Computed values

Crystal, Symmetry, System, Functional, Remark, Result, experiment
FeNi3AgAl3, P4mm, -, DFT-PBE, -, mean density of states in a window of roughly ±0.2 eV centred on EF 0.636 states/eV per atom, -
Na4Ag2Mn3O6, C2/c, -, PBE+U, -, enthalpy of formation -1.5 eV/atom, -
CuFeSe2, R-3m, started as R-3m, DFT-PBEsol, -, enthalpy of formation -0.1 eV/atom, -
In3GaO6, R3, -, vdW-DF-cx, -, volume per atom 12 A^3/atom, -
Cd4Zn2SeS5, P3m1, -, MACE-MPA-0+D3(BJ) (machine-learned potential), -, bulk modulus B0 58 GPa, -
rock-salt NaCl, Fm-3m, +1% uniaxial strain along [001], DFT-PBEsol, without LO-TO splitting, ω_max(Γ) 174 1/cm, "NaCl (Fm-3m): highest zone-centre phonon 164 cm⁻¹ (film, far-infrared transmission)"
HfMoN2, P-3m1, -, DFT-PBEsol, -, volume per atom 11 A^3/atom, -
Ti5MoIr6, Pm, -1.5% biaxial strain in the (010) plane, DFT-PBEsol, -, volume per atom 14 A^3/atom, -
SnPSe3, P2_1/c, -, PET-MAD-S 1.6 (machine-learned potential), -, volume per atom 27 A^3/atom, volume 25.23 Å³/atom (diffraction)
BiIn2GaSe6, R3, -, BLYP, -, direction-averaged hole mass mh (harmonic mean) 0.595 m_e, -
HfNbO4, P-4m2, at 5 GPa, SevenNet-0 (machine-learned potential), -, volume per atom 11 A^3/atom, -
Cu2SSe, P-6m2, at 12 GPa, DFT-PBE, -, volume change -11.82 %, -